DFT results

NaCdHBr₂ (Pmmm), same cell size and shape as NaZnHBr₂ / HSE06@PBE / computed E_g: 2.56 eV
M'-type yttrium tantalate, biaxially strained by -2.25% in the (001) plane / DFT-PBEsol / computed E_g: 4.00 eV; vs observed: unstrained YTaO4 (P2/c): band gap 5.1 eV (powder, absorption edge and luminescence excitation)
MgCd₂SeTe₂ (P3m1), uniaxially strained by -0.8% along [11̄00] / DFT (LDA) / computed E_g: 0.64 eV
ordered HfSe₁.₅S₀.₅, atomically thin sheet, uniaxial strain ε_xx = -0.8%, x ∥ shortest lattice vector / PBE0@PBE / computed E_g: 1.90 eV
Zn₂GeSiN₄ (Pc) / DFT-PBEsol / computed E_g: 2.68 eV
gold thallium telluride AuTlTe₂ (I4̄m2), biaxially strained by -0.75% in the (001) plane / DFT-r2SCAN / computed E_g: 0.00 eV
In₂ScBN₄ (Cm) / HSEsol / computed E_g: 1.52 eV
Y-Au compound YAu₃ (Pm3̄m) / DFT-r2SCAN / computed E_g: 0.00 eV